[MS0] Be1 Li2 Sn1 (F4̄3m, cubic): volume = 14.5 Å³/atom
[PET-OMat-S (machine-learned potential)] full-Heusler MnCo₂Si, +1.6% biaxial strain parallel to (001): volume = 11.3 Å³/atom [measured: unstrained MnCo2Si (Fm-3m): volume 11.09 Å³/atom (diffraction)]
[PBEsol] MgCdHg2Se4 (R3m): volume = 28.1 Å³/atom
[rVV10] TaS2 (Fmm2): volume = 20.2 Å³/atom [measured: TaS2 (P63/mmc): volume 19.18 Å³/atom (diffraction)]